First-principles data

DFT (PBE) predicts that orthorhombic ReWO6 (Pmma) (+3% strain applied along the [100] axis) has a density of states within about 0.4 eV of the Fermi level of 0.137 states/eV per atom.

DFT (PBEsol) gives rock-salt PbSe (Fm-3m) a bulk modulus of 54 GPa. As measured, it has a bulk modulus of 54 GPa (cubic, from elastic constants).

PET-OMAD-S+D3(BJ) (machine-learned potential) predicts that hexagonal GaSe (gallium selenide) (P-6m2) (-1.2% strain applied along the [11-20] axis) has a volume of 22.7 Å³ per atom. When unstrained GaSe (P-6m2) is measured, the volume is 24.14 Å³/atom (diffraction).

HSE06@PBE predicts that rhombohedral AlGa4InP6 (R3) ((0001) plane strained biaxially by +2%) has a calculated band gap of 1.73 eV.

PET-MAD-S 1.6 (machine-learned potential) gives tetragonal Zr2CN (P4/mmm) ((100) plane strained biaxially by +3%) a volume of 13.2 Å³ per atom.

SevenNet-0+D3(BJ) (machine-learned potential) predicts that trigonal tellurium ((10-10) plane strained biaxially by +1.5%) (remark: doubtful) has a lowest optical phonon at the zone centre (negative if imaginary) of 37.01 cm⁻¹.

rev-vdW-DF2 gives Si5C7 (Amm2) (at 1.5 GPa) a density of states within about 0.4 eV of the Fermi level of 0.236 states/eV per atom.

optB86b-vdW predicts that a sheet of BiSbSe2Te (+1% biaxial strain in its plane) has an ionization potential of 5.84 eV.

PW91 gives ScNb2 (P63/mmc) a formation energy of 0.27 eV per atom.

PET-OMat-S+D3(BJ) (machine-learned potential) predicts that hexagonal perovskite rubidium nickel chloride ([0001] axis strained by +2%, remaining dimensions unchanged) has an energy relative to the unstrained cell of 1.689 meV/atom and a uniaxial stress, positive in tension of 1.111 GPa.

SCAN predicts that cubic AuFeV6 (Pm-3) has a volume of 13.1 Å³ per atom.

DFT (PBE) predicts that orthorhombic NiSr2Ge3 (Pnnm) has a formation energy of -0.46 eV per atom.

PBE+D3(BJ) predicts that V2SSe2 (P-3m1) (at 3 GPa) has a change in volume of -22.41 %.

r2SCAN meta-GGA gives trigonal PdK2C2 (P-3m1) ((10-10) plane strained biaxially by -2.25%) a calculated band gap of 1.42 eV. Measurements on PdK2C2 (P-3m1) find an optical gap of 2.55 eV (at the absorption edge's inflection point, at an unstated temperature, by diffuse reflectance, on a powder).

r2SCAN meta-GGA gives CuAu-ordered Ga2PAs ((001) plane strained biaxially by -3%) a lowest optical phonon at the zone centre (negative if imaginary) of 89.39 cm⁻¹.

RPBE+U predicts that rhombohedral TiBO3 (titanium borate) (R-3c) (at the lattice parameters of LuBO3) has a net magnetic moment of 0.20 μB per atom.